DFT results

TiMoSe4 (Imma)
functional: PBEsol
volume: 20.0 Å³ per atom

BaSrMn2O6 (P-6m2)
functional: MACE-MPA-0 (machine-learned potential)
remark: not the ground state
volume: 13.8 Å³ per atom

LaAlO3 (P3m1)
functional: SevenNet-0 (machine-learned potential)
volume: 14.1 Å³ per atom
lab value: LaAlO3 (Pm-3m): volume = 11.11 Å³/atom (diffraction)

GaAl3S4 (I-42m), at 7.5 GPa
functional: rev-vdW-DF2
volume: 17.8 Å³ per atom

Ca1 O6 Ru2 Sr1 (I-42m), (001) biaxial strain, ε = -1.6%
functional: PBEsol
volume: 11.3 Å³ per atom

Ni1 Si4 Ti1 (Amm2), under 2 GPa
functional: MACE-MPA-0 (machine-learned potential)
volume: 12.8 Å³ per atom

Ag2 Co1 Cu2 (R3m), (0001) biaxial strain, ε = +0.5%
functional: MACE-MPA-0 (machine-learned potential)
volume: 14.5 Å³ per atom

m-LaNbO4, (001) biaxial strain, ε = +1.5%
functional: optB88-vdW
volume: 14.4 Å³ per atom
lab value: unstrained LaNbO4 (C2/c): volume = 13.85 Å³/atom (diffraction)

Cu2 S3 Sn1 (Cc), (001) biaxial strain, ε = +2%
functional: PBEsol
volume: 20.1 Å³ per atom
lab value: unstrained Cu2 S3 Sn1 (Cc): volume = 20.11 Å³/atom (diffraction)

Se3 Te1 Zr2 (Cm), (100) biaxial strain, ε = +0.5%
functional: r²SCAN+D3(BJ)
volume: 27.3 Å³ per atom

Cu1 Ga1 I4 (I-4), (001) biaxial strain, ε = +1.5%
functional: PBEsol
volume: 36.1 Å³ per atom
lab value: unstrained Cu1 Ga1 I4 (I-4): volume = 35.91 Å³/atom (diffraction)

1T'-MoTe2
functional: r²SCAN+D3(BJ)
volume: 25.7 Å³ per atom
lab value: MoTe2 (P63/mmc): volume = 24.96 Å³/atom (diffraction)